[r2SCAN+U] FeSO3 (space group Pnma): mean atomic volume = 11.3 A^3/atom [lab value: FeSO3 (R-3): volume = 12.26 Å³/atom (diffraction)]
[r2SCAN] Sr5Al5Sb (space group P-6m2, hexagonal): mean atomic volume = 28.8 A^3/atom
[r2SCAN] NbPd12Zn3 (space group P4/mmm, tetragonal): mean atomic volume = 14.7 A^3/atom
[r2SCAN] RbBa3BiO6 (space group R-3c, rhombohedral): mean atomic volume = 18.6 A^3/atom
[r2SCAN] Zr2MnAl3 (space group R-3m): mean atomic volume = 17.5 A^3/atom
[r2SCAN] Sc5NpN6 (space group C2/m, monoclinic): mean atomic volume = 12.0 A^3/atom
[r2SCAN] Cs4B2O5 (space group Cm): mean atomic volume = 22.0 A^3/atom
[r2SCAN] RbCa2GaO4 (space group Cmcm, orthorhombic): mean atomic volume = 15.2 A^3/atom
[r2SCAN] Cu6WSiS8 (space group P63mc, hexagonal): mean atomic volume = 18.5 A^3/atom
[r2SCAN+rVV10] C8H10O5 (space group P21, monoclinic): mean atomic volume = 8.2 A^3/atom [lab value: volume = 8.77 Å³/atom (123 K, diffraction)]
[r2SCAN] Hf6Si2B (space group P-62m, hexagonal): mean atomic volume = 17.8 A^3/atom
[r2SCAN] La3Mg3Ir2Pt (space group P-62m, hexagonal): mean atomic volume = 22.7 A^3/atom
[r2SCAN] Sc4AgAu2Ga (space group R-3m): mean atomic volume = 19.4 A^3/atom
[r2SCAN] TaW3 (space group Cmcm, orthorhombic): mean atomic volume = 16.3 A^3/atom
[r2SCAN] Ba2RuIrGa6 (space group Fm-3m, cubic): mean atomic volume = 22.6 A^3/atom
[r2SCAN] Ba5SrAg4 (space group C2/m): mean atomic volume = 39.5 A^3/atom
[r2SCAN] LaCoGa2 (space group Cmmm, orthorhombic): mean atomic volume = 20.0 A^3/atom
[r2SCAN] Y2Ni4Ge3Sb (space group P-4m2): mean atomic volume = 16.6 A^3/atom
[r2SCAN] Y2MgCo2 (space group C2/c, monoclinic): mean atomic volume = 20.6 A^3/atom
[r2SCAN+U+rVV10] Cs2MnAuBr6 (space group I4/mmm, tetragonal): mean atomic volume = 31.9 A^3/atom
[r2SCAN] KTiTcS3 (space group P21/m, monoclinic): mean atomic volume = 21.0 A^3/atom
[r2SCAN] Ba2CdUO6 (space group C2/m, monoclinic): mean atomic volume = 16.1 A^3/atom
[r2SCAN] NaRa4CuO4(CO3)2 (space group I-42m, tetragonal): mean atomic volume = 15.5 A^3/atom
[r2SCAN] V6MnNi (space group Pm-3, cubic): mean atomic volume = 12.7 A^3/atom
[r2SCAN+rVV10] CeNI (space group P4/nmm, tetragonal): mean atomic volume = 24.5 A^3/atom
[r2SCAN+rVV10] HgGa4Sb4Te (space group R3m, rhombohedral): mean atomic volume = 29.6 A^3/atom
[r2SCAN+rVV10] Mg5SnBr12 (space group C2/m): mean atomic volume = 27.8 A^3/atom
[r2SCAN+rVV10] Li2PaI6 (space group P-31c): mean atomic volume = 36.5 A^3/atom
[r2SCAN+rVV10] magnesium selenide (MgSe) (space group P42/mnm, tetragonal): mean atomic volume = 27.1 A^3/atom
[r2SCAN] Co2Rh5Ir2 (space group C2/m, monoclinic): mean atomic volume = 13.3 A^3/atom
[r2SCAN] KAg3S2 (space group Fd-3m, cubic): mean atomic volume = 23.5 A^3/atom
[r2SCAN+rVV10] Tl3Ho2TmSe6 (space group C2/m): mean atomic volume = 28.0 A^3/atom